## InAgMg2Te4 (#121)
r2SCAN meta-GGA results
CBM effective mass: 0.16 m_0

## rocksalt tin telluride (#225), -1% biaxial strain in the (111) plane
DFT (PBEsol) results
average volume per atom: 30.5 A^3/atom
measured: unstrained SnTe (Fm-3m): volume 31.45 Å³/atom (diffraction)

## ZnHg2MgCd2S6 (#8)
HSE06 hybrid DFT results
ρ: 5.198 g/cm3
nearest-neighbor distance averaged over all atoms: 2.461 angstrom
unit-cell edge length a: 15.12 angstrom
length of lattice vector b: 4.091 angstrom
c-axis length: 9.721 angstrom
cell angle beta (conventional cell): 105.3 °

## CuCa2N2 (#12)
optB88-vdW results
calculated energy band gap: 0.19 eV

## Bi2CsF7 (#65), +1.5% uniaxial strain along [001]
HSE06 hybrid DFT results
calculated E_g (direct): 4.808 eV
strain energy E_s: 1.862 meV per atom
σ (uniaxial, tension positive): 1.980 GPa

## Zn2La3Ba (#99)
DFT (PBEsol) results
remark: without LO-TO splitting
highest phonon wavenumber at q = 0 (without LO–TO splitting): 129 cm^-1

## PtTe2 (platinum ditelluride) (#164)
r2SCAN+D3(BJ) results
min. optical phonon freq. at Γ (imag. as negative): 108.3 cm^-1

## L12 ZrRh3 (Pm-3m), +3.6% biaxial strain in the (111) plane
HSE06 hybrid DFT results
density of states N(E) averaged over approximately E_F ± 0.2 eV: 0.600 states/eV per atom
⟨v_F⟩: 5.884 10⁵ m/s
strain energy E_s: 52.85 meV per atom
mean in-plane stress (negative in compression): 14.46 GPa

## CaAu2P4 (I4/mmm)
SevenNet-0 (machine-learned potential) results
remark: doubtful: it relaxed to a cell whose proportions differ from the given one's by over 8%
average volume per atom: 21.2 A^3/atom

## FeRbSe2 (#119)
OFR2 results
remark: not the ground state
density of states N(E) averaged over approximately E_F ± 0.2 eV: 0.693 states/eV per atom
⟨v_F⟩: 3.053 10⁵ m/s
near-E_F spin polarization: -8.64 %
highest spin moment of any atom: 2.180 μB
measured: FeRbSe2 (C2/c): ordered moment 2.66 μB (powder, for Fe, neutron diffraction)

## Ga2Pd3B (#25)
HSE06 hybrid DFT results
average volume per atom: 13.9 A^3/atom

## Cu2SiS3 (#36)
HSE06 hybrid DFT results
calculated energy band gap: 2.33 eV
measured: Cu2SiS3 (phase not stated): band gap 2.56 eV

## Si3GeO8 (Pmmm)
r2SCAN meta-GGA results
remark: without LO-TO splitting
highest phonon wavenumber at q = 0 (without LO–TO splitting): 946 cm^-1

## ZnZr4SiC2 (#187)
SCAN+rVV10 results
density of states N(E) averaged over approximately E_F ± 0.2 eV: 0.533 states/eV per atom

## CaB2Te4 (#66)
DFT (PBEsol) results
average volume per atom: 25.6 A^3/atom

## SnMo3S5Te3 (P3m1)
rVV10 results
average volume per atom: 23.0 A^3/atom

## LiNa2O3 (#8)
DFT (PBEsol) results
ΔE_f: -1.15 eV atom⁻¹

## GdOH (#129)
r2SCAN meta-GGA results
CBM effective mass: 0.40 m_0

## GaCoRuHf (#216)
HSEsol results
average volume per atom: 13.9 A^3/atom

## SnSi7 (P-4m2), +2.4% biaxial strain in the (001) plane
r2SCAN meta-GGA results
strain energy E_s: 12.13 meV per atom
mean in-plane stress (negative in compression): 3.621 GPa

## MgLa3N (#123)
DFT (PBEsol) results
elastic modulus C33: 49.60 GPa
elastic modulus C44: 37.32 GPa
intraband plasma frequency ω_p (isotropic average): 4.119 eV
basal-plane Drude plasma energy ħω_p: 4.233 eV
ħω_p,c: 3.879 eV
⟨ρλ⟩ (orientational average): 13.63 10⁻¹⁶ Ω m²

## Mg2Hg2Se3Te (P3m1), +2% biaxial strain in the (0001) plane
DFT (PBEsol) results
remark: without LO-TO splitting
highest phonon wavenumber at q = 0 (without LO–TO splitting): 293 cm^-1

## Pb2TlKCl6 (#146), +2% biaxial strain in the (10-10) plane
r2SCAN meta-GGA results
average volume per atom: 33.9 A^3/atom

## BaSi2 (P4332)
PET-OMAD-S (machine-learned potential) results
bulk modulus B_0: 51 GPa
measured: BaSi2 (Pnma): bulk modulus 27.94 GPa (powder, high-pressure X-ray diffraction)

## AlGaSb2 (#156)
DFT (PBEsol) results
remark: without LO-TO splitting
highest phonon wavenumber at q = 0 (without LO–TO splitting): 316 cm^-1

## SnPbAgNaCl6 (#146)
PET-OMat-S (machine-learned potential) results
average volume per atom: 29.2 A^3/atom

## SbSeI (antimony selenoiodide) (#186)
rev-vdW-DF2 results
ΔE_f: -0.44 eV atom⁻¹
measured: SbSeI (Pnma): formation enthalpy -77.31 kJ/mol (powder, 298 K, electromotive force)

## IrLa6O12 (#148), +0.8% uniaxial strain along [0001]
r2SCAN meta-GGA results
magnetization M: 0.16 Bohr magnetons per atom

## Co2WSi3 (P-4m2)
r2SCAN meta-GGA results
remark: doubtful: the gap is so narrow that the bands may be inverted
CBM effective mass: 0.36 m_0

## GeZr2O6 (#8)
BEEF-vdW results
average volume per atom: 12.9 A^3/atom

## Pt10WCr (#139)
HSE06 hybrid DFT results
remark: doubtful
magnetization M: 0.36 Bohr magnetons per atom

## AlZn3Mg2 (#166), -1.6% biaxial strain in the (0001) plane
HSE06 hybrid DFT results
density of states N(E) averaged over approximately E_F ± 0.2 eV: 0.254 states/eV per atom
mean in-plane stress (negative in compression): -1.740 GPa